DFT results

r2SCAN gives Sn4GeSi3 in Cm a volume per atom of 27.6 Å3/atom.

When LiKSe (P4/nmm) at ambient pressure is measured, the volume is 24.62 Å³/atom (diffraction). PBEsol+D3(BJ) gives LiKSe in P4/nmm (at 3 GPa) a volume per atom of 20.6 Å3/atom.